Simulation summary

compound	space group	case	theory	remark	result	experimental value
Au2InAg2Sb	P-4m2	-	PBEsol	-	volume per atom 22 Å^3/atom	-
trigonal NaInSiF6	P312	-	PET-MAD-S 1.6 (machine-learned potential)	-	VRH shear modulus G 6.92 GPa; Hill Young's modulus EH 19.24 GPa; elastic modulus C11 45.09 GPa; elastic modulus C12 33.73 GPa; elastic modulus C13 19.17 GPa; elastic modulus C33 35.20 GPa	-
orthorhombic Ga2TaSbO8	Cmmm	-	PBEsol	-	ΔHf -2.0 eV atom⁻¹	-
CaAgZnSi2	I-4m2	-	LDA	-	mean density of states in a window of roughly ±0.2 eV centred on EF 0.200 states/eV per atom; VRH shear modulus G 50.42 GPa; Hill Young's modulus EH 127.5 GPa; elastic modulus C11 156.8 GPa; elastic modulus C12 40.36 GPa; elastic modulus C13 60.42 GPa	-
trigonal MoRuIrO6	P3m1	ε_biax = +1% in the (0001) plane, all other strains zero	HSE06	-	magnetic moment per atom 0.2 μB/atom	-
tetragonal ordered Sn0.125Si0.875	I-42m	-2% equibiaxial strain in (001)	r2SCAN	-	volume per atom 21 Å^3/atom	-
orthorhombic BaMg2SeS2	Immm	-	optB86b-vdW	-	computed bandgap energy 1.8 eV	-
trigonal LaAl2Si2	P-3m1	+1% equibiaxial strain in (0001)	PBEsol	without LO-TO splitting	ω_max(Γ) 359 cm⁻¹	-
Ba5SSe4	Immm	+1.6% uniaxial strain along [010]	PBEsol	-	computed bandgap energy 1.9 eV	-
monoclinic SrMg2Zn2	C2/m	-	PBEsol	-	frequency of the lowest Γ-point optical mode (negative values denote imaginary frequencies) 86.06 cm⁻¹; electron-phonon coupling constant λ 0.421; electron mean free path at room temperature 7.476 nm	-
Li2MoBr6	R-3	-	PBEsol	-	mean density of states in a window of roughly ±0.2 eV centred on EF 0.569 states/eV per atom; near-EF spin polarization 100 %; maximum site-projected spin moment 2.012 μ_B	-
tetragonal CrNi3Zn2	P4/mmm	-	mBEEF	-	ΔHf -0.1 eV atom⁻¹	-
AgAlSe2	P3m1	-	PBEsol	-	volume per atom 21 Å^3/atom	AgAlSe2 (I-42d): volume = 23.83 Å³/atom (diffraction)
tetragonal ZnPd2In	P4/mmm	-	rMS-RPBEl	-	ΔHf -0.5 eV atom⁻¹	-
orthorhombic Ni4ZnCuAl2	Cmmm	-	r2SCAN	-	mean density of states in a window of roughly ±0.2 eV centred on EF 0.354 states/eV per atom; VRH shear modulus G 79.29 GPa; Hill Young's modulus EH 207.4 GPa; Poisson's ratio (Voigt–Reuss–Hill average) 0.308; polycrystalline longitudinal sound velocity 6.143 km s⁻¹; aggregate shear-wave velocity VS 3.236 km s⁻¹	-
LaS2	P21/c	on the lattice of LaSe2	HSE06	-	computed minimum direct energy gap 2.238 eV	-